1. stishovite (O2Si): PET-MAD-S 1.6 (machine-learned potential) volume 7.8 Å³ per atom; vs measured: volume 7.75 Å³/atom (diffraction)